Calculated properties

lanthanum manganese hafnium oxide La₂MnHfO₆ in P4/mmm, no. 123 / MACE-MPA-0 (machine-learned potential) (remark: without LO-TO splitting) / ω_max(Γ) 660 cm-1
sodium tantalum niobium oxide Na₂TaNbO₆ in R3, no. 146, biaxially strained by +1.5% in the (0001) plane, cell otherwise fixed / PBE / average nearest-neighbor distance 2.023 Å / shortest Na–X distance (X in the first shell) 2.424 Å / maximum first-shell bond length around sodium 2.562 Å
cubic Lu₂O₃ / r2SCAN+D3(BJ) / volume 13.8 Å³/atom [experimental value: volume = 14.04 Å³/atom (diffraction)]
AsNbSe2Te2 in P-6m2 / PBE+D3(BJ) / volume 23.5 Å³/atom
magnesium zinc oxide MgZnO₂ in R3̄m, no. 166 / LDA / calculated smallest direct gap 2.849 eV [experimental value: MgZnO2 (alloy, P63mc): band gap = 4.5 eV (film)]
TiSiO₄ in R3m, no. 160 / HSE06+D3(BJ) (remark: doubtful: it includes the strain energy of another functional's geometry) / total-energy difference E − E(ordered F4̄3m) 11.92 meV per atom
indium aluminum oxide InAlO₃ in R3c, no. 161, biaxially strained by +2.25% in the (0001) plane, cell otherwise fixed / SevenNet-0 (machine-learned potential) / softest optical mode frequency at q = 0 (negative if unstable) 130.5 cm-1
indium aluminum oxide InAl₃O₆ in Pm, no. 6 / r2SCAN / a-axis length 5.597 Å / cell parameter along the b axis 2.981 Å / c-axis lattice parameter 6.632 Å / density 4.502 g/cm³ / average nearest-neighbor distance 1.830 Å / interaxial angle β in the conventional cell 103.4 degrees
mercury lead phosphide Hg₂PbP₂ in P4̄m2, no. 115, at p = 3 GPa / AM05 / D(E) averaged from about 0.2 eV below to about 0.2 eV above EF 0.417 states/eV per atom
marcasite-type RuTe2 in Pnnm / PBEsol / calculated energy gap 0.30 eV [experimental value: RuTe2 (Pa-3): band gap = 0.39 eV (single crystal, optical absorption)]
Sb₂Te₃ in R3̄m, no. 166, +4.5% strain applied along the [112̄0] axis / PBE+D3(BJ) / strain energy per atom 9.465 meV per atom / σ_uniaxial (tensile > 0) 2.131 GPa
Ga₂InAs₂Sb in P3m1, no. 156 / PBE+D3 (remark: doubtful: it includes the strain energy of another functional's geometry) / formation energy per atom -0.20 eV per atom
lithium nickel copper germanide LiNi₃Cu₃Ge in Amm2, no. 38 / AM05 / D(E) averaged from about 0.2 eV below to about 0.2 eV above EF 0.470 states/eV per atom
SnGeSi₂O₈ in P3, no. 143 / PBE / electron effective mass m* 0.65 mₑ
lead strontium hafnium oxide PbSrHf₂O₆ in Pmm2, no. 25 / PBE (remark: without LO-TO splitting) / ω_max(Γ) 734 cm-1
AgLiP₂S₆ in C2, no. 5 / PBEsol (remark: doubtful) / hole effective mass mh* harmonically averaged over directions 0.976 mₑ
quartz-type GeO₂ / PW91 / calculated smallest direct gap 3.208 eV [experimental value: band gap = 6.6 eV (hexagonal, quartz type)]
zincblende AlP in F4̄3m, no. 216 / GFN1-xTB (tight binding) / modulus of rigidity (Hill average) 37.87 GPa / polycrystalline Young's modulus (Hill) 96.11 GPa / elastic constant C11 102.6 GPa / elastic constant C12 52.68 GPa / elastic constant C44 50.12 GPa / Poisson's ratio (Voigt–Reuss–Hill average) 0.269
intermetallic EuAl₄ in I4/mmm, no. 139 / LDA / calculated energy gap 0.00 eV
hafnium oxide HfO₂ in C2/m, no. 12, +0.8% biaxial strain parallel to (100) / GLLB-SC / calculated energy gap 8.02 eV [experimental value: HfO2 (phase not stated): band gap = 5.6 eV (approximate, gate dielectric)]
Ga₄PAsSb₂ in Cm, no. 8, +1.6% biaxial strain parallel to (001) / PBEsol / maximum first-shell bond length around arsenic 2.495 Å / out-of-plane strain normal to (001) -1.175 %
TiSSe, 2D sheet / vdW-DF-C09 (remark: doubtful: it includes the strain energy of another functional's geometry) / formation energy per atom -1.29 eV per atom
antiperovskite Sc₃BPb / LDA / volume 19.1 Å³/atom [experimental value: volume = 19.75 Å³/atom (diffraction)]
intermetallic CoNi₂RhAl₄ in Fmm2, no. 42 / PBEsol / D(E) averaged from about 0.4 eV below to about 0.4 eV above EF 0.520 states/eV per atom / spin polarization ratio near the Fermi energy -0.22 % / largest single-site spin moment (m_max) 0.412 μ_B / total-energy difference E − E(ordered Pmmm) 6.193 meV per atom
Ge₂SeS, 2D sheet / rev-vdW-DF2 (remark: doubtful: it includes the strain energy of another functional's geometry) / formation energy per atom -0.19 eV per atom
HgMg2SeTe2 in P3m1, -1.2% biaxial strain in the (0001) plane / PBEsol / out-of-plane strain normal to (0001) 1.081 %
HgCdSeTe in P3m1, no. 156 / r2SCAN (remark: without LO-TO splitting) / ω_max(Γ) 172 cm-1
cobalt nickel germanide CoNiGe₂ in Pmn2₁, no. 31, +1% biaxial strain parallel to (001) / LDA / volume 12.6 Å³/atom
MnP2O7 in P21 / PBE+U / magnetic moment per atom 0.30 Bohr magnetons per atom
lanthanum scandium oxide LaScO₃ in P3m1, no. 156, at p = 3 GPa / r2SCAN / volume 13.6 Å³/atom [experimental value: LaScO3 (Pnma) at ambient pressure: volume = 13.31 Å³/atom (diffraction)]
CdZn3S2Te2 in Cmm2, +1.5% uniaxial strain along [001] / PET-OMAD-S (machine-learned potential) / strain energy per atom 0.715 meV per atom / σ_uniaxial (tensile > 0) 0.628 GPa
Zn2SnGeO6 in R3, +0.8% biaxial strain in the (10-10) plane / rigid-ion Morse (force field) / volume 10.3 Å³/atom